Crystal; Space group; Case; Theory; Remark; Result; observed
GaAl₆Sb₄As₃; R3m; -; PET-MAD-S 1.6 (machine-learned potential); -; B_0 57 GPa; -
Ba₂PdS; R3̄m; -; DFT-HSE06; -; cell volume per atom 34.0 Å³ per atom; -
Mo₃Co₂Cu₃; R32; on the lattice of Mo3Ir2Cu3; vdW-DF2; -; "DOS near E_F (about ±0.2 eV) 0.855 states/eV per atom; spin polarization near E_F -4.42 %; highest spin moment of any atom 0.653 μB"; -
Cs₄Au₂AsP; Amm2; -; rSCAN; -; hole effective mass m_h* harmonically averaged over directions 0.882 m_0; -
CsCdCoH₆; P312; -; DFT-HSE06; -; calculated bandgap energy 3.48 eV; -
K₂PdS₂; Cmc2₁; -; OFR2; -; total-energy difference E − E_Immm 19.64 meV atom⁻¹; -
ScCo₂Sn; P4/mmm; P4/mmm order with 33% unlike pairs; DFT-HSE06; -; calculated bandgap energy 0.00 eV; -
MnIr₂In₄; R3̄m; -; DFT-r2SCAN; not the ground state; "polycrystalline transverse sound velocity 1.787 km s⁻¹; Θ_D (elastic) 225.4 K"; -
WMoSSe₂Te; P3m1; -; BEEF-vdW; -; calculated bandgap energy 0.00 eV; -
IrNiSi; P4/nmm; at 3 GPa; DFT-r2SCAN; -; "cell parameter a 3.496 angstrom; unit-cell parameter c 5.964 angstrom; ρ 12.71 g/cm3; average nearest-neighbor distance ⟨d_NN⟩ 2.322 angstrom; shortest Ni–X distance (X in the first shell) 2.312 angstrom; distance from Ni to its farthest first-shell neighbor 2.739 angstrom"; -
YSO; P1; -; DFT (LDA); -; calculated bandgap energy 1.73 eV; -
Mg₄La₂AuAg; Pm; -; MS-PBEl; doubtful: it includes the strain energy of another functional's geometry; energy measured from that of the Amm2 ordering with an unlike-pair fraction of 67% -1.261 meV atom⁻¹; -
CaCdPH; R3̄m; -; MACE-MPA-0+D3(BJ) (machine-learned potential); -; cell volume per atom 18.4 Å³ per atom; -
Sr₂CrTaO₆; P4/mcc; -; PBEsol+U; "not the ground state; doubtful: it includes the strain energy of another functional's geometry"; energy per atom referenced to the I4/m atomic arrangement 32.97 meV atom⁻¹; -
InGa₃N₂As₂; Cmm2; -; DFT-HSE06; doubtful: it includes the strain energy of another functional's geometry; formation energy -0.10 eV/atom; -
NdCuSi; P4/nmm; -; DFT-r2SCAN; -; "DOS near E_F (about ±0.2 eV) 1.051 states/eV per atom; spin polarization near E_F 73.28 %; highest spin moment of any atom 2.840 μB"; -
CoGaAl₂; Cmcm; -3% biaxial strain in the (010) plane; DFT-r2SCAN; -; "distance from Al to its farthest first-shell neighbor 2.397 angstrom; out-of-plane strain normal to (010) 2.250 %"; -
NbSe₂Cl₂; -; 2D sheet, -1% uniaxial strain in its plane, at right angles to a shortest lattice vector; DFT (LDA); -; ionisation energy 5.49 eV; -
Hf4TeS; P-6m2; P-6m2 order with 50% unlike pairs; DFT-PBEsol; -; "DOS near E_F (about ±0.4 eV) 0.443 states/eV per atom; energy measured from that of the P6̄m2 ordering with an unlike-pair fraction of 0% 47.20 meV atom⁻¹"; -
Si₂H₆O₂S; Cmcm; -; HSE06+BSE; -; "E_B of the lowest-lying direct exciton 1.817 eV; lowest optically allowed excitonic transition energy 2.946 eV; refractive index at 589 nm including excitonic effects 1.855"; -
PbSi7C2; Imm2; -; DFT-PBEsol; -; cell volume per atom 15.6 Å³ per atom; -
RuCo3; P4/mmm; on the lattice of MnCo3; DFT-PBEsol; doubtful; DOS near E_F (about ±0.2 eV) 1.428 states/eV per atom; -
LaCrN2; P3121; -; DFT-r2SCAN; -; cell volume per atom 14.4 Å³ per atom; -
MnSn₂TaO₈; Imm2; -; DFT-HSE06; -; highest spin moment of any atom 3.577 μB; -
Ni4Ru5Cu; P4/mmm; -; MACE-MPA-0 (machine-learned potential); -; "elastic constant C44 147.8 GPa; VRH Poisson's ratio 0.321; polycrystalline P-wave velocity 5.984 km s⁻¹; polycrystalline transverse sound velocity 3.071 km s⁻¹; Θ_D (elastic) 440.3 K"; -
GeCl3; R-3; at 3 GPa; HSE06+D3; -; calculated bandgap energy 4.98 eV; -
CuSiPS; R3m; on the lattice of CuSiAsS; PBE0; -; calculated bandgap energy 1.73 eV; -
ScTiPd; P-62m; on the lattice of ScTiNi; BEEF-vdW; -; DOS near E_F (about ±0.2 eV) 0.856 states/eV per atom; -
Sc₂Al₂GaN₅; R3̄m; -; DFT-PBEsol; -; formation energy -1.33 eV/atom; -
PbSnZnSe₃; I4mm; at 1 GPa; v2-sregTM; doubtful: the average over energy may be far from the value at the Fermi level itself, and can even change the other way; DOS near E_F (about ±0.2 eV) 0.111 states/eV per atom; -
SnH₄; I4̄3m; -; rev-vdW-DF2; doubtful; hole effective mass m_h* harmonically averaged over directions 0.989 m_0; -
SrCuO₂; Cmcm; at 20 GPa; DFT-r2SCAN; -; "cell parameter a 3.235 angstrom; b 15.87 angstrom; unit-cell parameter c 3.807 angstrom; ρ 6.224 g/cm3; average nearest-neighbor distance ⟨d_NN⟩ 1.991 angstrom; shortest Cu–X distance (X in the first shell) 1.854 angstrom"; "SrCuO2 (Cmcm): a = 3.58, b = 16.33, c = 3.92 Å (on the paper's own axes); SrCuO2 (Cmcm) at ambient pressure: density = 5.32 g/cm³ (single crystal, X-ray density)"